OsAl2 [Pnma] by hybrid DFT (HSE06) → calculated band gap 0.00 eV
Ga3In3As2Sb4 [C222, #21], m/n superlattice, m = 1, n = 1 by HSE12 → calculated band gap 0.00 eV
ordered Hf3Sn0.5Ge0.5N [C2/m, #12], m/n superlattice, m = 2, n = 2 by DFT (r2SCAN) → calculated band gap 0.00 eV
ordered Sr3Sn0.5Si0.5O [P4/mmm, #123], m/n superlattice, m = 2, n = 2 by DFT (r2SCAN) (remark: doubtful: the gap is so narrow that the bands may be crossed or inverted) → calculated band gap 0.04 eV
La2Y2PTeSe2 [Pm], 1 + 1 superlattice by BEEF-vdW → calculated band gap 0.00 eV
SnPbCdZnK4 [Cm, #8] by PBE0 → calculated band gap 1.04 eV
SnTe2 [P-3m1] by r²SCAN+D3(BJ) → calculated band gap 0.00 eV
WTi [Pm-3m, #221] by hybrid DFT (HSE06) → calculated band gap 0.00 eV
Al2InNAs2 [P3m1, #156] by optB88-vdW → calculated band gap 0.00 eV
ordered Ta0.5Nb0.5MnNi2 [P4/nmm, #129], m/n superlattice, m = 2, n = 2 by PBEsol+DMFT → calculated band gap 0.00 eV
VDyO4 [I41/amd, #141] by DFT-PBEsol → calculated band gap 0.00 eV; vs experiment: band gap = 3.65 eV (powder, diffuse reflectance)
Co2PtAl3 [P4/mmm] by PBEsol+DMFT → calculated band gap 0.00 eV
InGaP2 [Cmmm], 3 + 3 superlattice by SCAN0 → calculated band gap 2.70 eV; vs experiment: InGaP2 (phase not stated): band gap = 1.8 eV
BiGa2Sb [P-4m2, #115], m/n superlattice, m = 1, n = 1 by DFT (r2SCAN) → calculated band gap 0.00 eV
Ti2In [Cmcm] by rev-vdW-DF2 → calculated band gap 0.00 eV
Ni4ZrMg [F-43m, #216] by HISS → calculated band gap 0.00 eV
ordered ZnSe0.5S0.5 [P3m1, #156], m/n superlattice, m = 2, n = 2 by DFT (r2SCAN) → calculated band gap 2.02 eV
ordered Hf0.5Ti0.5Pd3 [P4/mmm, #123], m/n superlattice, m = 2, n = 2 by HSEsol → calculated band gap 0.00 eV
YSe2 [Immm, #71] by r²SCAN-L (remark: doubtful: the cell's symmetry or starting geometry may have kept it from a lower structure) → calculated band gap 0.00 eV
Y3PdZn2 [P4/mmm] by v2-sregTM → calculated band gap 0.00 eV
Pt2Ta [Cmcm, #63] by DFT-PBEsol → calculated band gap 0.00 eV
Pb2Rh [Cmce, #64] by optPBE-vdW → calculated band gap 0.00 eV; vs experiment: Pb2Rh (C16, I4/mcm): band gap = 0 eV (a metal, no gap)
ZnAs2 [I4122, #98] by hybrid DFT (HSE06) → calculated band gap 1.12 eV; vs experiment: ZnAs2 (P21/c): band gap = 0.98 eV (300 K, exciton line in transmission plus binding energy)
fluorite CeO2 by r²SCANh → calculated band gap 3.09 eV; vs experiment: optical gap = 3.25 eV (from O 2p to Ce 4f states, at an unstated temperature, by diffuse reflectance)
PdNiSi [P4/nmm] by DFT-PBEsol → calculated band gap 0.00 eV
Co2Ru3Os3Sc4 [R-3m, #166], m/n superlattice, m = 2, n = 2 by PBEsol+DMFT → calculated band gap 0.00 eV
BaSrIr2 [Pmc21] by DFT-PBEsol → calculated band gap 0.00 eV
Sc4Au2TlCd [P4/mmm], 2 + 2 superlattice by hybrid DFT (HSE06) → calculated band gap 0.00 eV
CeS2 [Fm-3m, #225] by B3PW91 → calculated band gap 2.08 eV
3R-GaCuO2 by RS-DDH → calculated band gap 2.60 eV; vs experiment: band gap = 2.55 eV (powder, optical absorption)
Li2Eu2Te2HF [P-4m2, #115], m/n superlattice, m = 1, n = 1 by PBEsol0 → calculated band gap 2.70 eV
In2O3 [P-3m1, #164] by DFT-PBEsol → calculated band gap 0.65 eV; vs experiment: In2O3 (cubic bixbyite, Ia-3): band gap = 2.9 eV